When a B atom occupying a C lattice site in CLi in No. 71 (under -1.5% of biaxial strain in the (100) plane, 1 in 16) is calculated with HSE06@PBE, the calculated HOMO-LUMO gap is 1.807 eV and the largest atomic spin magnetic moment is 0.138 Bohr magnetons.
We ran DFT (PBE) on IrNiSi2 in No. 31 and found that its DOS within ~0.2 eV of E_F is 0.182 states/eV per atom.
When a (110)-oriented AlTi surface in No. 47 (9.5 Å film) is calculated with DFT (PBEsol), the surface energy γ is 1.6 J m-2.
We ran DFT (PBE) on the (001) surface of rock-salt AgCl in Fm-3m (16.3 Å film) and found that its ionisation energy is 5.5 eV. Measurements on AgCl (Fm-3m) find an ionisation energy of 6 eV (photoemission threshold).
We ran r²SCAN+rVV10 on a (111)-oriented PdRu3 surface in No. 221 (13.1 Å film) and found that its surface energy γ is 2.6 J m-2.
We ran DFT (PBEsol) on a neutral O vacancy defect (site 3 of 3) in GeO6Si2 in No. 5 (36-atom cell) and found that its mean outward displacement of first-shell atoms from the defect site is -0.264 Å and its largest host-atom relaxation distance is 0.573 Å.
When CsKGeF6 in P3m1 is calculated with DFT (PBEsol), the low-frequency dielectric constant is 7.
We ran r2SCAN meta-GGA on neutral Si on the Sn site in ordered Si0.5Ge0.375Sn0.125 in No. 156 (32-atom cell, from the pure elements) (remark: doubtful: it includes the strain energy of another functional's geometry) and found that its ΔE_f is -0.5 eV.
When a (10-10)-oriented BiMn surface in No. 194 (7.5 Å film) is calculated with DFT (PBE), the DOS within ~0.2 eV of E_F is 0.498 states/eV per atom, the near-E_F spin polarization is -15.80 % and the largest atomic spin magnetic moment is 3.534 Bohr magnetons.
We ran PBE0 on Al4As4GaP in No. 160 and found that its calculated largest energy gap near the Fermi level is 2.630 eV and its calculated HOMO-LUMO gap is 2.630 eV.
We ran DFT (PBEsol) on vacancy-ordered double perovskite Cl6Rb2Sn and found that its low-frequency dielectric constant is 8.
We ran r2SCAN meta-GGA on neutral Se on the Te site (site 1 of 2) in a sheet of Al8S3SeTe4 (32-atom cell, from the pure elements) and found that its ΔE_f is -1.0 eV.
We ran DFT (PBEsol) on MgNb2O6 in P-421m and found that its unit-cell parameter a is 4.716 Å and its lattice parameter c is 9.299 Å.
We ran r²SCAN+rVV10 on the (010) surface of TaNbAs4 in Cm (10.1 Å film) (remark: doubtful: it includes the strain energy of another functional's geometry) and found that its surface energy γ is 1.9 J m-2.
We ran PET-OMAD-S (machine-learned potential) on a (100)-oriented Ge2Si2TaW surface in No. 12 (4.1 Å film) and found that its surface energy γ is 1.8 J m-2.
We ran MACE-MPA-0+D3(BJ) (machine-learned potential) on LaO3Sc in No. 12 and found that its atomic volume is 14 A^3/atom. In experiments on LaO3Sc (Pnma), the volume is 13.31 Å³/atom (diffraction).
We ran DFT (PBEsol) on a neutral Mg vacancy defect (site 3 of 3) in ordered Mg0.5Zn0.5O in No. 156 (36-atom cell) and found that its mean outward displacement of first-shell atoms from the defect site is 0.240 Å and its largest host-atom relaxation distance is 0.304 Å.
We ran DFT-LDA on a two-dimensional (2D) nanosheet of 3R-MoS2 (4 layers) (remark: doubtful) and found that its ionisation energy is 5.3 eV. Measurements on MoS2 (2H monolayer, P63/mmc) find an ionisation energy of 6.02 eV (monolayer, UPS).
We ran DFT (PBE) on a (001)-oriented PtSiSr surface in No. 198 (6.5 Å film) and found that its surface energy γ is 1.1 J m-2.
When Cu substituting for Ni in LuNi2B2C in I4/mmm (10% Cu) is calculated with optB86b-vdW (remark: doubtful: the average over energy may be far from the value at the Fermi level itself, and can even change the other way), the DOS within ~0.4 eV of E_F is 0.431 states/eV per atom.
We ran DFT (PBE) on a (0001)-oriented Mn3Sn surface in No. 194 (6.4 Å film) (remark: doubtful: it includes the strain energy of another functional's geometry) and found that its surface energy γ is 1.6 J m-2.
When a (100)-oriented AlGaO6Te surface in No. 113 (9.1 Å film) is calculated with HSE06@PBE, the calculated minimum direct band gap is 2.741 eV.
We ran DFT (PBEsol) on a vanadium atom occupying a Zn lattice site in Cd2SeTe2Zn in No. 44 (1 in 5) and found that its unit-cell parameter a is 4.415 Å, its b lattice parameter is 4.401 Å, its lattice parameter c is 18.59 Å, its average of the 4 shortest interatomic distances from the doping site is 2.588 Å and its relative change in volume per atom is 0.281 %.
We ran DFT-LDA on Ta substituting for Nb in NbSi3C4 in P3m1 (1 in 4) (remark: doubtful: it includes the strain energy of another functional's geometry) and found that its ΔE_sub is -0.3 eV.
When Cu2InAl3 in Fmm2 is calculated with DFT (PBE), the DOS within ~0.2 eV of E_F is 0.346 states/eV per atom.
We ran SCAN on ordered Sb2Se1.5Te1.5 in No. 12 (remark: doubtful: it includes the strain energy of another functional's geometry) and found that its formation enthalpy is -0.2 eV per atom.
We ran RPBE on ordered Ge0.25Sn0.625Si0.125 in No. 160 (remark: doubtful: it includes the strain energy of another functional's geometry) and found that its mixing enthalpy with respect to R3m GeSi3 and R3m GeSn3 is 38.50 meV per atom.
We ran PBE+D3 on a neutral Cs self-interstitial in CsGaS2-mC16 (32-atom cell, from the pure elements) (remark: doubtful: it includes the strain energy of another functional's geometry) and found that its ΔE_f is 0.9 eV.
We ran DFT (PBEsol) on a neutral P vacancy defect in PSnSr in No. 129 (24-atom cell) and found that its DOS within ~0.4 eV of E_F is 0.256 states/eV per atom.
When AlB3N4 in P63mc is calculated with DFT (PBE), the formation enthalpy is -1.0 eV per atom.
We ran DFT (PBE) on a (100)-oriented ordered Hf0.75Zr0.25N surface in No. 44 (7.9 Å film) and found that its work function Φ is 4.0 eV.
When a neutral Cu interstitial defect in cubic InN (32-atom cell, In-rich) is calculated with DFT (PBE) (remark: doubtful), the ΔE_f is 2.4 eV.